Compound & Space group & System & Functional & Volume [Å³/atom] & measured \\
\hline
PdPtCu$_{2}$O$_{4}$ & P2/m, no. 10 & [001] axis strained uniaxially by -2% & PBEsol & 10.9 & - \\
stannite-type copper cadmium tin sulphide & - & [110] axis strained uniaxially by -0.5% & HSE06 & 21.5 & - \\
Co4PtNi3 & C2/m & -1.5% biaxial strain in the (100) plane & EAM (force field) & 11.1 & - \\
Ba$_{4}$Sr$_{6}$PdRh & Pmmm, no. 47 & - & MACE-MPA-0 (machine-learned potential) & 49.3 & - \\
LiAg$_{2}$TlSe$_{2}$ & P$\bar{3}$m1, no. 164 & - & PBEsol & 21.8 & - \\
In7N2PAs4 & Imm2 & at 1.5 GPa & optPBE-vdW & 24.4 & - \\
MgCrMoO6 & Cm & - & PBEsol & 13.3 & - \\
A15 Cr$_{3}$Ir & - & under biaxial strain of +1.5% in the (001) plane & PBEsol & 12.3 & unstrained Cr3Ir (Pm-3n): volume = 12.85 Å³/atom (diffraction) \\